r2SCAN gives WSi12P6 in R-3 a cell volume per atom of 19.7 Å3/atom.

r²SCAN+rVV10 predicts that MoTe3O9 in P31c has a mean linear thermal expansion coefficient at room temperature within the full quasi-harmonic approximation (r2SCAN) of 12.8 ppm/°C, a fraction of the positive contribution to thermal expansion canceled by modes with negative Grüneisen parameters at room temperature (r2SCAN) of 2 %, a minimum eigenvalue of the thermal expansion tensor at room temperature calculated with r2SCAN of 10.1 ppm/°C and a largest principal value of the r²SCAN thermal expansion tensor at room temperature of 15.2 ppm/°C.

r2SCAN predicts that Sr7CaTa6V2O24 in R32 has a net magnetic moment μ of 0.10 μB per atom.

r²SCAN+rVV10 gives Al1 Pt1 Sn1 in F-43m a formation energy from the elements of -0.70 eV per atom.

r2SCAN predicts that calcium ferrite-type CaAl₂O₄ has a formation energy from the elements of -3.31 eV per atom. As measured, CaAl2O4 (P21/c) has a formation enthalpy of -2323 kJ/mol (298 K).

r2SCAN gives VPd2 in Immm a largest site-resolved magnetic moment of 1.56 μB, a saturation magnetisation μ_0M_s of 0.00 T, an abs(P(EF)) of 0.00 % and an energy advantage of parallel spin alignment over the best alternative arrangement of -119 meV per magnetic atom.

HSE06 predicts that Ag2 Te8 V5 Zr1 in P-1 has a computed band gap of 1.29 eV.

r2SCAN predicts that LiIn2S4 in Fd-3m has a B0 of 52 GPa.

AMSET without the carriers' screening of phonons (r²SCAN's bands fitted to HSE06's, with spin-orbit coupling) predicts that Ag2 Cd1 Ge1 Te4 in Pc has a Fröhlich scattering fraction for holes in the impurity-free crystal at 900 K of 88 %, a p-type power factor anisotropy at 900 K (AMSET, best-axis peak over worst-axis value at the same doping) of 1.1, a p-type PF_max (AMSET, best axis, 900 K) of 17.2 μW/(cm K²), an AMSET electrical conductivity at 900 K for a hole concentration of 10¹⁹ cm⁻³ of 34 S/cm and an AMSET carrier mobility at a p-type doping level of 10¹⁹ cm⁻³ and T = 900 K of 21 cm2/V·s.

HSE06 predicts that orthorhombic perovskite barium zirconium sulfide has a computed lowest direct bandgap of 1.80 eV and a computed band-gap energy (incl. SOC) of 1.75 eV. Measurements on it find a band gap of 1.78 eV (powder, diffuse reflectance).

r²SCAN+rVV10 with independent particles and HSE06's gap predicts that dysprosium fluorosulfide (DySF) in P4/nmm has a difference in optical absorption threshold between polarizations of 1.20 eV, a high-frequency dielectric constant ε∞ in the independent-particle approximation of 5.40, a maximum theoretical power conversion efficiency (PCE) of a solar absorber layer 500 nm thick of 9.9 % and an optical absorption coefficient α at 589 nm of 0.00 per μm.

AMSET without the carriers' screening of phonons (r²SCAN's bands fitted to HSE06's, with spin-orbit coupling) gives Bi3 S6 Sb1 in R-3m (temperature: 900, bands: hse06, carriers: holes, doping: 19) a p-type Seebeck coefficient S (10¹⁹ cm⁻³, 900 K, AMSET) of -211 uV/K, a maximum p-type power factor at 900 K from AMSET of 2.5 μW/(cm K²), a p-type PF_max (AMSET, best axis, 900 K) of 3.1 μW/(cm K²), a p-type power factor anisotropy at 900 K (AMSET, best-axis peak over worst-axis value at the same doping) of 2.3 and a p-type zT_max at 900 K for an assumed κ_lat of 0.21.

r2SCAN predicts that the (111) surface of YThB5 in Pc has a γ_surf of 1.54 J/m².

r2SCAN gives MgGeAsP in I212121 a B0 of 65 GPa.

r²SCAN+U gives chromium tantalate (CrTaO₄) in Cmmm a cell volume per atom of 10.9 Å3/atom.

r2SCAN predicts that a (011)-oriented surface of Ag1 Bi2 Na1 Pd1 Ti1 in I2₁2₁2₁ has a γ_surf of 0.70 J/m².

HSE06 gives Mg4P6N12Te in R3m a computed lowest direct bandgap of 5.46 eV.

r2SCAN gives Sc4TaN5 in Immm a formation energy from the elements of -2.03 eV per atom.

r²SCAN+rVV10 predicts that a (211)-oriented surface of O8 Sr1 Te3 in P4₂/m has a γ_surf of 0.91 J/m².

r²SCANh gives Cu4 Hf1 Se4 in R3m a formation energy from the elements of -0.64 eV per atom.

r2SCAN predicts that a (103)-oriented surface of Hf1 O10 Ta2 Te1 in I-4m2 (remark: may be polar) has a γ_surf of 1.28 J/m².

r2SCAN predicts that B6 Mo1 Nb2 Tc1 in Amm2 has a largest site-resolved magnetic moment of 0.38 μB, a saturation magnetisation μ_0M_s of 0.00 T, an abs(P(EF)) of 0.00 % and an energy advantage of parallel spin alignment over the best alternative arrangement of -11 meV per magnetic atom.

r2SCAN predicts that Ga1 In3 Se3 in Pnnm has a G of 17 GPa and a Young's modulus of elasticity of 43 GPa.

r2SCAN gives Ti2N2F in C2/c a formation energy from the elements of -2.13 eV per atom.

r²SCAN+rVV10 gives a (0001)-oriented surface of Ge7 Sn1 Te8 in R3m a γ_surf of 0.39 J/m².

Boltzmann equation in PET-OMat, on a structure that the potential relaxed and DFT didn't predicts that Ho6 Nb4 O15 in P1 (temperature: 300) has a κC/(κP + κC) at room temperature (phonon BTE, ML potential) of 7.81 %, a τ_4ph⁻¹/τ_tot⁻¹ for heat-carrying phonons at room temperature (machine-learned potential, Boltzmann equation) of 5.5 %, a phonon mean-free-path at a normalised accumulated thermal conductivity of 0.5 at room temperature (Peierls–Boltzmann equation, ML interatomic potential) of 19.2 nm, a phonon thermal conductivity along a at room temperature from the BTE with MLIP force constants of 8.92 W/mK, a κ_lat along the b axis at room temperature from the phonon Boltzmann equation with a machine-learned potential of 9.26 W/mK and a c-axis κ_lat at room temperature from Boltzmann transport with a machine-learned force field of 2.45 W/mK.

r²SCAN+rVV10 predicts that TlAgAlF7 in Imma has a formation energy from the elements of -2.53 eV per atom.

r2SCAN predicts that Al1 Ga1 Ru1 in Fdd2 has a cell volume per atom of 13.8 Å3/atom.

G0W0@r²SCAN (with r²SCAN's spin-orbit coupling added) predicts that Sb2 Se1 Sr4 in Pbam has a computed min. direct gap (G0W0, incl. SOC) of 1.24 eV and a computed direct QP gap minus fundamental QP gap (G_0W_0, SOC included) of 0.00 eV.

HSE06 with independent particles, at long wavelengths predicts that Ga4SnGeTe2 in I-42m (wavelength: 248) has a long-wavelength refractive index (HSE06-IPA) of 3.46 and a static birefringence Δn (HSE06, IPA) of 0.052.

r2SCAN gives Co4 Mn3 Sb4 Sc1 in P-43m a B0 of 92 GPa.

r2SCAN gives Cr3 F6 Li8 Si6 in I4/mmm a formation energy from the elements of -1.71 eV per atom.